DFT results

1. Si: the Si(001) surface with 1 Cl, 1 P, 1 Si and 2 H added, structure 867bf5: PBEsol total energy change from the initial state -3.47 eV
2. spinel cadmium aluminum sulfide: r2SCAN+rVV10 volume 19.3 Å3/atom; vs lab value: CdAl2S4 (I-4): volume = 22.82 Å³/atom (diffraction)
3. Rb2AgCl3 [Pnma, No. 62]: r2SCAN+rVV10 hole self-trapping energy 0.56 eV, self-trapped hole level depth 1.40 eV
4. KBiW2O8 (potassium bismuth double tungstate) [C2/c, No. 15]: r²SCAN formation energy from the elements -2.19 eV per atom
5. Na2ZrF6 (sodium hexafluorozirconate(IV)) [P-1, No. 2]: r²SCAN volume 13.3 Å3/atom; vs lab value: Na2ZrF6 (P21/c): volume = 13.34 Å³/atom (diffraction)
6. cubic (3C) Al2GaInN4 film 10 microns thick with a dopant density of 1 x 10^16 cm^-3: Golden-rule ionisation rates on PBE orbitals with energies corrected to HSE06 hole impact ionization threshold energy 3.95 eV
7. PbBiSbO6 [P312, No. 149]: r2SCAN+rVV10 net magnetic moment μ 0.00 μ_B/atom
8. silicon alloyed with 45% germanium and grown at 600 °C with 10^20 gallium atoms per cubic centimeter: r2SCAN (remark: an upper limit) log₁₀ of the concentration of compensating charges in cm⁻³ 12
9. Rb2BaZnF6 [P21, No. 4]: r²SCAN crystallographic density Dx 4.46 g/cm³, E_hull (compound itself excluded from the hull) 61 meV per atom, cohesive energy per atom 4.22 eV per atom
10. Pd4P [P-421c, No. 114]: r²SCAN volume 14.6 Å3/atom
11. BaGd3Pt4 [Pmmn, No. 59]: r²SCAN volume 24.5 Å3/atom
12. CeRh [Cmcm], (010) surface: GGA-PBE electron work function 2.83 eV
13. (10-11) dhcp lanthanum metal surface: GGA-PBE surface energy per unit area 0.76 J/m2
14. KNaLu2O4 [R-3m]: r²SCAN volume 14.2 Å3/atom
15. orthorhombic germanium(II) sulfide: HSE06+D3 calculated band gap 1.77 eV; vs lab value: band gap = 1.6 eV
16. NaGe2N3 [Cm, No. 8]: r²SCAN net magnetic moment μ 0.00 μ_B/atom
17. Cs2SnCl4 [Fmm2, No. 42]: r2SCAN+rVV10 volume 37.1 Å3/atom
18. Cu2Al2SeS3 [C2, No. 5]: DD-r2SCANH with spin-orbit coupling calculated band gap 3.25 eV
19. CaZn2N2 [P-3m1, No. 164]: r²SCAN volume 12.2 Å3/atom
20. SrZr2TeS3 [I4/mmm, No. 139]: r2SCAN+rVV10 net magnetic moment μ 0.00 μ_B/atom
21. (331) fluorite-type scandium(II) hydride surface: r2SCAN+rVV10 electron work function 2.47 eV
22. Bi2ThO5 [R-3m, No. 166]: r²SCAN crystallographic density Dx 10.03 g/cm³, E_hull (compound itself excluded from the hull) 83 meV per atom, cohesive energy per atom 5.38 eV per atom
23. defect chalcopyrite cadmium indium selenide [I-4, No. 82]: r2SCAN+rVV10 crystallographic density Dx 5.46 g/cm³, E_hull (compound itself excluded from the hull) -25 meV per atom, cohesive energy per atom 3.20 eV per atom; vs lab value: density = 5.54 g/cm³ (β)
24. Rb2Pd2Pt [C2/m, No. 12]: r²SCAN volume 38.8 Å3/atom